Calculated properties

We ran DFT (PBEsol) on orthorhombic Ag3AuIn8 (No. 72) and found that its volume is 21.8 Å^3/atom.

We ran PET-OMAD-S (machine-learned potential) on VMo2B2 (P4/mbm) and found that its volume is 10.6 Å^3/atom.

When rhombohedral Ba3La2Y2O9 (No. 146) is calculated with DFT (PBEsol), the volume is 18.0 Å^3/atom.

When rhombohedral CdGaSbSe (No. 160) is calculated with DFT (r2SCAN), the volume is 28.8 Å^3/atom.

We ran DFT (r2SCAN) on monoclinic La8AgGa2 (No. 12) and found that its volume is 31.4 Å^3/atom.

When orthorhombic CuAu3Ag2In4Sn2 (No. 42) is calculated with DFT-LDA, the volume is 21.1 Å^3/atom.

We ran DFT (PBEsol) on RuNi2Cu3 (Pm) and found that its volume is 11.4 Å^3/atom.

In experiments on Mg2BiPO6 (Pnma), the volume is 12.25 Å³/atom (diffraction). When orthorhombic Mg2BiPO6 (No. 63) is calculated with DFT (r2SCAN), the volume is 12.2 Å^3/atom.

We ran PET-MAD-S 1.6 (machine-learned potential) on Mg4Ag2Au4InHg (P2/m) and found that its volume is 18.4 Å^3/atom.

When orthorhombic CuNi2Ag3Al2 (No. 25) is calculated with DFT (r2SCAN), the volume is 14.0 Å^3/atom.

Measurements on Al2Se3 (Cc) find a volume of 24.63 Å³/atom (diffraction). When orthorhombic Al2Se3 (aluminium selenide) (No. 44) is calculated with DFT (PBEsol), the volume is 24.6 Å^3/atom.

We ran MACE-MPA-0 (machine-learned potential) on tetragonal La4Al3InO4 (No. 107) and found that its volume is 22.6 Å^3/atom.

When monoclinic Ba2Ca2Au4BiSb3 (No. 8) is calculated with SevenNet-0 (machine-learned potential), the volume is 29.4 Å^3/atom.

We ran DFT (PBEsol) on orthorhombic Mg2Sc2Ti (No. 69) and found that its volume is 21.4 Å^3/atom.

When Heusler TiCo2Al is calculated with EAM (force field), the volume is 13.8 Å^3/atom.

We ran SevenNet-l3i5 (machine-learned potential) on monoclinic BaAgBiSe3 (No. 11) and found that its volume is 30.0 Å^3/atom.

When triclinic Nb3V3Mo6Si4 (No. 1) is calculated with r2SCAN+D3(BJ), the volume is 14.4 Å^3/atom.

When La3Ga5SnO14 (P321) is measured, the volume is 13.19 Å³/atom (diffraction). We ran DFT (PBEsol) on langasite-type La3Ga5SnO14 and found that its volume is 13.2 Å^3/atom.

As measured, AgTaO3 (R3c) has a volume of 12.10 Å³/atom (diffraction). When tetragonal AgTaO3 (silver tantalate) (No. 127) is calculated with DFT (r2SCAN), the volume is 12.2 Å^3/atom.

We ran DFT (PBEsol) on tetragonal HfTi5Zr2O2 (No. 139) and found that its volume is 15.3 Å^3/atom.

When monoclinic Ti2TeSe6 (No. 12) is calculated with r2SCAN+D3(BJ), the volume is 24.5 Å^3/atom.

We ran DFT (r2SCAN) on YScPd2 (Fm-3m) and found that its volume is 19.7 Å^3/atom.

We ran DFT-LDA on Li2GeS3 (Imm2) and found that its volume is 19.0 Å^3/atom.

When monoclinic Al4N2PSb (No. 8) is calculated with DFT (PBEsol) (remark: doubtful: the cells may differ in a second way, such as a distortion that only some of them made, so their differences needn't come from the stated change), the volume is 15.9 Å^3/atom.

When monoclinic MgHf5N6 (No. 12) is calculated with DFT (r2SCAN), the volume is 11.3 Å^3/atom.

When Ba2CuO3 (Immm) is calculated with DFT (PBEsol), the volume is 16.5 Å^3/atom.

When triclinic HfSn2S2Te3Se (No. 1) is calculated with HSE06+D3(BJ) (remark: doubtful: it relaxed to a cell whose proportions differ from the given one's by over 8%), the volume is 26.8 Å^3/atom.

When monoclinic Cd3HgS3Se (No. 8) is calculated with MACE-MPA-0 (machine-learned potential), the volume is 27.5 Å^3/atom.

When monoclinic Pt7Ag5 (No. 10) is calculated with PET-OMAD-S (machine-learned potential), the volume is 15.5 Å^3/atom.

We ran r2SCAN-L on Al5AsSe4 (Immm) and found that its volume is 19.6 Å^3/atom.

We ran SevenNet-0 (machine-learned potential) on orthorhombic LiHTe (No. 26) and found that its volume is 21.8 Å^3/atom.

When tetragonal Rh3Mg2Ga (No. 123) is calculated with PET-MAD-S 1.6 (machine-learned potential), the volume is 14.2 Å^3/atom.